DFT results

CoFe in Cmme; revPBE; near-Fermi-level density of states (DOS, window half-width ≈ 0.2 eV) 0.982 states/eV per atom; spin polarization P close to the Fermi level -68.14 %; largest on-site spin moment 2.575 μ_B [measured: CoFe (Pm-3m): ordered moment = 2.9 μB (for Fe, ordered alloy, neutron diffraction and magnetometer)]
orthorhombic GeS, two-dimensional crystal, 4-layer slab; rev-vdW-DF2; conduction band minimum below the vacuum level 3.81 eV [measured: GeS (Pnma): electron affinity = 4.11 eV (photoemission ionisation energy minus band gap)]
monoclinic CdHgBeZnS4 in Cm; DFT-PBE; volume 21.5 Å^3/atom
L10 CoPt in P4/mmm, (110) surface, 11.3 Å film; DFT-PBE (remark: doubtful); spin polarization P close to the Fermi level -75.02 %
Pd2Se2TeS in P21; DFT-PBEsol (remark: doubtful); length of lattice vector b 8.317 Å
monoclinic GaLuO3 (gallium lutetium oxide) in Cm; HSE06+D3(BJ)-ATM; calculated maximum gap around the Fermi energy 3.558 eV; calculated HOMO-LUMO energy gap ΔE_HL 3.558 eV
cubic OsSe2 (osmium selenide) in Pa-3, (001) facet, 8.9-Å-thick slab; DFT-PBE; calculated minimum direct band gap 0.268 eV
NaNO2 in Imm2, (010) surface, 8.1 Å film; DFT (LDA); E_vac − E_VBM 6.40 eV
In2AlP3 in P3m1; PET-OMat-S (machine-learned potential); volume 24.4 Å^3/atom
monoclinic MgZnW2O8 (magnesium zinc tungsten oxide) in P2, V(W)⁰ defect (site 2 of 2), 24-atom cell, μ_i = μ_i(pure element); DFT-r2SCAN; ΔE_f 17.96 eV
hexagonal Na-Ba-Bi compound NaBaBi (10-10) in P-62m, 22.3-Å-thick slab; HSE06@PBE; E_vac − E_VBM 2.99 eV
Al2PAs in R3m, Se substituting for P (site 1 of 2), 1 in 8; DFT-PBE (remark: doubtful); total spin moment per cell 0.333 μ_B; largest on-site spin moment 0.010 μ_B
tetragonal Ti-Ta-Ru compound TiTaRu2 (110) in P4/mmm, 4.4-Å-thick slab; DFT-PBEsol; workfunction 4.39 eV
o-ZrRuP (001), 3.6-Å-thick slab; r2SCAN+rVV10; near-Fermi-level density of states (DOS, window half-width ≈ 0.2 eV) 0.574 states/eV per atom
beta-Ga2O3 (100) in C2/m, 6.1-Å-thick slab; WC (remark: doubtful: it includes the strain energy of another functional's geometry); γ_surf 0.61 J m-2
MoPt2-type VPt2 in Immm, (010) surface, 3.8 Å film; MEAM (force field); γ_surf 3.13 J m-2
SrCaIr3O8 in R3m; DFT-PBEsol (remark: doubtful: the average over energy may be far from the value at the Fermi level itself, and can even change the other way); near-Fermi-level density of states (DOS, window half-width ≈ 0.4 eV) 0.470 states/eV per atom
trigonal Co-Cu compound CoCu2 (0001) in P-3m1, 19.0-Å-thick slab; DFT-PBE; average nearest-neighbor distance 2.520 Å; extent of the slab's atomic coordinates along the surface normal 16.84 Å; closest atom–atom distance 2.520 Å
BaFI, two-dimensional crystal; DFT-r2SCAN; calculated band gap 4.89 eV
trigonal Mo4SSe7 in P3m1, V(Mo)⁰ defect (site 4 of 4), periodic cell with 36 atoms; rev-vdW-DF2 (remark: doubtful: the moment doesn't fit the electron count, so bands are partly filled on this k-mesh); calculated HOMO-LUMO energy gap ΔE_HL 0.000 eV
orthorhombic Sr2ZrTiO6 (strontium zirconium titanium oxide) in Pmm2; DFT-PBEsol (remark: doubtful: it includes the strain energy of another functional's geometry); formation energy -3.26 eV per atom
zinc-blende SiC (110), 13.9 Å layer with hydrogen surface passivation; HSE06@PBE; calculated minimum direct band gap 2.676 eV [measured: bulk SiC (3C, F-43m): smallest direct gap = 6.0 eV (298 K)]
guanajuatite (Bi2Se3), two-dimensional crystal, 1 ML; rVV10; E_vac − E_VBM 5.77 eV
rhombohedral RuCoSi2Sb2 in R3m; SevenNet-l3i5 (machine-learned potential) (remark: without LO-TO splitting); ω_max(Γ) 288 cm⁻¹
monoclinic Mg4SeTe3 (010) in Cm, 11.3-Å-thick slab; DFT-PBE; calculated minimum direct band gap 2.465 eV
monoclinic HgP4 (mercury phosphide) in P2_1/c, (010) facet, 7.8-Å-thick slab; r2SCAN+rVV10; E_vac − E_VBM 5.07 eV
orthorhombic NbW3S8 (niobium tungsten sulfide) in Pmm2, As(S) defect (site 3 of 4), 1 of 16 replaced; MACE-MPA-0 (machine-learned potential) (remark: doubtful: it includes the strain energy of another functional's geometry); substitution energy E_sub 1.63 eV
monoclinic Ga2TeSe in Cm, two-dimensional crystal, 1 ML; PBE+D3(BJ) (remark: doubtful); E_vac − E_VBM 5.33 eV
rhombohedral Li2ZrWO6 (lithium zirconium tungsten oxide) in R3, Nb(W) defect, 1 of 4 replaced; DFT-PBEsol; total spin moment per cell 0.999 μ_B; largest on-site spin moment 0.150 μ_B
Au2InSn2Sb in P-4m2, neutral Sb vacancy, 24-atom cell, from the pure elements; PET-MAD-S 1.6 (machine-learned potential); ΔE_f 0.19 eV
tetragonal WGeSi in I4mm; r2SCAN+SOC; near-Fermi-level density of states (DOS, window half-width ≈ 0.4 eV) 0.159 states/eV per atom
A15 Nb3Pb, H(i)⁰ defect, 32-atom cell, Pb-rich growth conditions; DFT-PBE; ΔE_f -0.22 eV